Computed values

L12-ordered AgCu3; EAM (force field); volume: 14 Å³/atom
C2H6S2 (space group P212121); r²SCAN+rVV10; volume: 11 Å³/atom
Nb2RuAg3 (space group P63/mmc, hexagonal); PBEsol; volume: 17 Å³/atom
C26H26S2 (space group P-1), at 4 GPa; SevenNet-0+D3(BJ) (machine-learned potential); volume: 7 Å³/atom; vs observed: C26H26S2 (P-1) at ambient pressure: volume 9.44 Å³/atom (120 K, diffraction)
PbCd2S3 (space group P3m1); r²SCAN; volume: 28 Å³/atom
Rb2Hg3Pb2S8 (space group P-1); PBEsol; volume: 28 Å³/atom
Y3Fe2Au (space group P4/mmm, tetragonal); HSE06 (remark: doubtful); volume: 23 Å³/atom
Ti2MoSiGe5 (space group C2, monoclinic); PBEsol; volume: 15 Å³/atom
Sr2ZnSb2 (space group Cmc21, orthorhombic); vdW-DF-cx; volume: 31 Å³/atom
SiBi4Se7 (space group P-3m1, trigonal), -3% (0001) biaxial strain; rVV10; volume: 28 Å³/atom
BaSrLiRuO6 (space group F-43m, cubic); HSE06; volume: 12 Å³/atom
Zr3Ta3In2 (space group I4mm); r²SCAN+SOC; volume: 21 Å³/atom
Cs5CuAs2 (space group R-3m, rhombohedral); HSE06; volume: 40 Å³/atom
Cs3Ag2I (space group P4/mmm, tetragonal); MACE-MPA-0+D3(BJ) (machine-learned potential); volume: 44 Å³/atom
Pt3O8 (space group R-3, rhombohedral); PET-OMAD-S (machine-learned potential); volume: 10 Å³/atom
9R-ZnS (space group R3m); HSE06; volume: 20 Å³/atom; vs observed: ZnS (4-layer polytype, P63mc): volume 19.81 Å³/atom (diffraction)
SrPbMo2O8 (space group I-4); r²SCAN; volume: 15 Å³/atom
Rh2NiAl4 (space group R-3m, rhombohedral), -3% (0001) biaxial strain; HSE06; volume: 14 Å³/atom
YZnIn (space group C2/m); PBEsol; volume: 22 Å³/atom
BaCaBiBr (space group R-3m, rhombohedral), -1.5% axial strain in the [1-100] direction; r²SCAN; volume: 40 Å³/atom
Mg2CuScS4 (space group I-42m, tetragonal); PBE0; volume: 22 Å³/atom
BaPd2Si2 (space group P4/nmm, tetragonal); r²SCAN; volume: 21 Å³/atom
Pt2MoS4Se2 (space group P-6m2, hexagonal); rev-vdW-DF2; volume: 20 Å³/atom
C6H4ClNO2 (space group P1, triclinic); rVV10; volume: 11 Å³/atom; vs observed: volume 11.08 Å³/atom (90 K, diffraction)